Computed values

Be2Zn3Te5 (R3m) / MN12-SX / theoretical smallest direct gap: 2.719 eV; vs lab value: Be2Zn3Te5 (alloy, F-43m): smallest direct gap 2.97 eV (film, doped, 295 K, optical absorption edge)
Hf3Mn2Ag (P4/mmm) / PET-OMat-S (machine-learned potential) / volume: 17.2 Å³ per atom
Sn2N2Se (P6_3/mmc) / DFT-LDA / formation energy: -0.06 eV per atom
SrMgAg2Au3 (C2) / MACE-MPA-0 (machine-learned potential) (remark: without LO-TO splitting) / highest zone-center phonon: 248 cm⁻¹
Sc2GaAlN4 (Cm) / DFT (PBEsol) / volume: 10.1 Å³ per atom
Mo3PtS7Te (Pm) / rev-vdW-DF2 / density of states within about 0.4 eV of the Fermi level: 0.167 states/eV per atom
BaSrCdLaTe4 (P2/m) / r2SCAN meta-GGA / bulk modulus: 34 GPa
KHSe (P2_1/m) / DFT (PBEsol) / lowest optical phonon at the zone centre (negative if imaginary): 39.60 cm⁻¹ / mean electronic relative permittivity: 3.374 / long-wavelength refractive index (mean over directions): 1.837